First-principles data

According to MACE-MPA-0+D3(BJ) (machine-learned potential), SnTiSrBaO₆ in I4̄, tetragonal has a volume per atom of 13.1 Å^3/atom.
At the PBEsol level, a (001)-oriented surface of ZnHg₂Be in P2₁, monoclinic (18.8 Å slab) shows a γ_surf of 0.33 J/m^2.
At the PBEsol level, α-Zr in P63/mmc shows a mean density of states in a window of roughly ±0.4 eV centred on EF of 1.183 states/eV per atom.
At the r2SCAN level, Sn_Al (site 2 of 4) in Al₂GaP₃ in P1, triclinic (1 in every 8 substituted) (remark: doubtful: it includes the strain energy of another functional's geometry) shows a substitution energy E_sub of 2.34 eV.
At the r2SCAN level, ordered Mg₀.₇₅Zn₀.₂₅O in Pmmm, orthorhombic shows a lattice constant a of 2.988 Å, a lattice constant b of 4.219 Å, a cell length c of 5.968 Å, a mass density of 4.465 g/cm³, a mean nearest-neighbour distance of 2.102 Å and an average distance from Mg to its 6 nearest neighbors of 2.106 Å.
According to PBE, Ta₂HfSr₃O₉ in Cmmm, orthorhombic (remark: doubtful: it includes the strain energy of another functional's geometry) has an E_form of -3.08 eV atom⁻¹.
At the PBEsol level, rutile (TiO₂) shows a volume per atom of 10.4 Å^3/atom. Experimentally, it has a volume of 10.41 Å³/atom (diffraction).
According to LDA, a sheet of 1T-VTe₂ (3-layer-thick film) has a total magnetic moment per atom of 0.04 μB per atom.
According to PBEsol, Ag₃Na₂Cl₅ in C2/m, monoclinic has a minimum interatomic distance of 2.708 Å.
According to PBEsol, the (100) surface of LiZnPS4 in I-4 (14.3 Å film) has a γ_surf of 0.31 J/m^2.
At the PBE level, a (110)-oriented surface of Al₈TiTa in P2/m, monoclinic (7.6 Å slab) shows a γ_surf of 1.28 J/m^2.
At the r2SCAN+SOC level, TiHfN in Cmmm, orthorhombic shows a calculated energy band gap of 0.00 eV.
According to PBE, a (101) film of AgIn2 (about 9 Å thick) has a lattice constant a of 5.710 Å, a lattice constant b of 5.710 Å, a mean nearest-neighbour distance of 2.908 Å and a vertical distance between the top and bottom atoms of 7.501 Å.
At the PET-OMat-S (machine-learned potential) level, In3GaSb4 in P-43m shows an E_form of -0.11 eV atom⁻¹.
At the PBE level, Mg₄NaRb₃F₁₂ in Im3̄m, cubic shows a volume per atom of 13.6 Å^3/atom.
According to AM05, a (101̄0)-oriented surface of wurtzite CdTe in P6₃mc, hexagonal (12.1 Å slab) has an electron affinity (EA) of 3.99 eV. Experiment gives CdTe (F-43m) an electron affinity of 4.28 eV (p-type).
At the PBEsol level, Ga_As (q = 0) (site 1 of 2) in Ga₃PAs₂ in P3m1, trigonal (+0.5% biaxial strain in the (0001) plane (cubic {111}), 24-atom supercell, referenced to the pure elements) (remark: doubtful: it includes the strain energy of another functional's geometry) shows a formation enthalpy of 1.61 eV.
At the PBEsol level, ordered PbSe₀.₅Te₀.₅ in P1̄, triclinic shows a calculated largest spacing between adjacent energy levels near the Fermi level of 0.394 eV and a calculated ε(lowest unoccupied) − ε(highest occupied) of 0.394 eV. Experiment gives PbSe0.5Te0.5 (alloy, Fm-3m) a band gap of 0.3 eV (300 K, optical gap).
At the MACE-MPA-0 (machine-learned potential) level, Mo₆C₅ in C2/m, monoclinic shows a lowest ω_opt(Γ) (< 0 if imaginary) of 104.9 cm-1.
According to PBEsol, a (110) film of AlAs (~12 Å thick, outermost As replaced by Sb) has a VBM depth below vacuum of 4.71 eV.
According to PBE, a (001)-oriented surface of α-cristobalite SiO₂ in P4₁2₁2, tetragonal (7.1 Å slab) has an electron affinity (EA) of 4.55 eV. As measured, SiO2 (phase not stated) has an electron affinity of 0.9 eV.
According to PBEsol, Hf_Zr in ZrGeTe in P4/nmm, tetragonal (12.5% Hf substitution) has a calculated ε(lowest unoccupied) − ε(highest occupied) of 0.000 eV.
According to SCAN, P_As (site 2 of 2) in Sn₄As₃ in R3̄m, rhombohedral (8.33% P substitution) has a mean density of states in a window of roughly ±0.4 eV centred on EF of 0.319 states/eV per atom.
According to r2SCAN, In_Hg in potarite (HgPd) in P4/mmm, tetragonal (1 in every 16 substituted) (remark: doubtful) has a substitution energy E_sub of -0.70 eV.
At the PBE+D3(BJ) level, ReSSe in R3m, rhombohedral shows a lattice constant a of 3.133 Å, a cell length c of 18.92 Å, a mass density of 9.204 g/cm³, a mean nearest-neighbour distance of 2.437 Å and an average spacing between adjacent layers of 6.307 Å.
According to PBE, a (110)-oriented surface of NiPtSi₂ in Pmc2₁, orthorhombic (8.8 Å slab) (remark: doubtful: it includes the strain energy of another functional's geometry) has a γ_surf of 1.39 J/m^2.
According to HSE06, Pᵢ (q = 0) in Al₅GaP₆ in C222, orthorhombic (24 atoms per supercell) (remark: doubtful) has a calculated largest spacing between adjacent energy levels near the Fermi level of 0.366 eV, a total spin moment per cell of 0.498 Bohr magnetons and a maximum atom-resolved spin moment of 0.082 Bohr magnetons.
At the PBE level, a (11-20) film of AuPd (t_film ≈ 7 Å, surface ∥ parent {110}_cubic, outermost Pd → Ni) shows a work function of 4.94 eV.
At the rev-vdW-DF2 level, a sheet of BiNbCl in P3m1, trigonal (4-layer-thick film) shows a work function of 4.07 eV.
At the PBE level, NbTaO₅ in Pmm2, orthorhombic shows a lattice constant a of 3.859 Å, a lattice constant b of 7.453 Å and a cell length c of 6.222 Å.
According to PET-OMat-S (machine-learned potential), MoW₆ in C2/m, monoclinic has a volume per atom of 16.1 Å^3/atom.
At the PW91 level, a (100)-oriented surface of GeSc₂SeTe₃ in Imm2, orthorhombic (8.6 Å slab) (remark: doubtful: it includes the strain energy of another functional's geometry) shows a γ_surf of 0.21 J/m^2.